Compound, Symmetry, System, measured, Theory, Calculated smallest direct gap [eV]
SnSi4C2Ge3, Cm, "(010) surface, 3.6 Å film", -, r2SCAN meta-GGA, 1.101
K4BePAs, R3m, "(11-20) surface, 11.3 Å film", -, RPBE+D3, 0.579
rock salt YN, #225, -, "smallest direct gap 1.45 eV (powder, optical absorption edge)", HSE06@PBE, 1.735
(11-20)-oriented trigonal MgSiN2 surface, #156, 6.2 Å thick film, "MgSiN2 (Pna21): smallest direct gap 6.35 eV (film, optical transmittance)", HSE06@PBE, 3.127
rhombohedral GeBiSbSe4, #160, -, -, HSE06 hybrid DFT, 0.513
(100)-oriented orthorhombic InGaN2 surface, #31, 8.5 Å thick film, "In0.5Ga0.5N (alloy, wurtzite, P63mc): band gap 1.75 eV (film, 295 K, optical absorption)", DFT (PBE), 0.718
PbSe, -, "film with its surfaces parallel to the (110) planes, approximately 15 Å thick, with Ge on the outermost Pb sites", -, LAK, 0.372
tetragonal Ga2AlP2Sb, #119, -, -, HSE06@PBE, 1.138